[r²SCAN+rVV10] monoclinic Sn₄S₆TeSe (Cm, No. 8): volume = 25.3 Å3/atom
[hybrid DFT (HSE06)] AlB2-type ZrB2 (P6/mmm), -1.6% uniaxial strain along [1-100] (remark: without LO-TO splitting): top zone-centre optical mode = 852 cm⁻¹
[hybrid DFT (HSE06)] Rb2SnBr6 (I4/m): theoretical direct gap Eg,dir = 2.502 eV
[TPSSh] cubic Cu₃As (Pm3̄m, No. 221): volume = 23.7 Å3/atom; vs experiment: Cu3As (P-3c1): volume 13.48 Å³/atom (diffraction)
[DFT (r2SCAN)] MoNi5 (P-62m): enthalpy of formation = 0.01 eV per atom
[SevenNet-l3i5 (machine-learned potential)] SrGeTeO6 (P312): volume = 14.0 Å3/atom; vs experiment: volume 13.34 Å³/atom (diffraction)
[WC] rhombohedral LiK₂BiI₆ (R3, No. 146) (remark: without LO-TO splitting): top zone-centre optical mode = 218 cm⁻¹
[hybrid DFT (HSE06)] orthorhombic VRh (Cmmm, No. 65), +4.5% biaxial strain in the (100) plane (remark: without LO-TO splitting): top zone-centre optical mode = 342 cm⁻¹